Li2WO3(TeO3) (P21/c): theory against experiment

### Volume
| source | value | notes |
|---|---|---|
| measured | 12.21 Å³/atom | 293 K, diffraction |
| r²SCAN | 12.21 Å³/atom | calculated |
| r2SCAN0 | 12 Å³/atom | calculated |
| SCAN | 12.09 Å³/atom | calculated |
| vdW-DF2 | 13.13 Å³/atom | calculated |
| PBE0 | 12.28 Å³/atom | calculated |
| HSE | 12.25 Å³/atom | calculated |
| GGA-PBE | 12.71 Å³/atom | calculated |
| r2SCAN+D4 | 12.02 Å³/atom | calculated |
| MS2 | 12.04 Å³/atom | calculated |
| GGA-PBEsol | 12.01 Å³/atom | calculated |
| B3LYP | 12.81 Å³/atom | calculated |
| optB88-vdW | 12.26 Å³/atom | calculated |
| DFT-LDA | 11.39 Å³/atom | calculated |
| PBE+D3 | 12.09 Å³/atom | calculated |

### Density
| source | value | notes |
|---|---|---|
| measured | 5.729 g/cm³ | calculated from unit cell |
| r2SCAN+rVV10 | 5.86 g/cm³ | calculated |
| r²SCAN | 5.73 g/cm³ | calculated |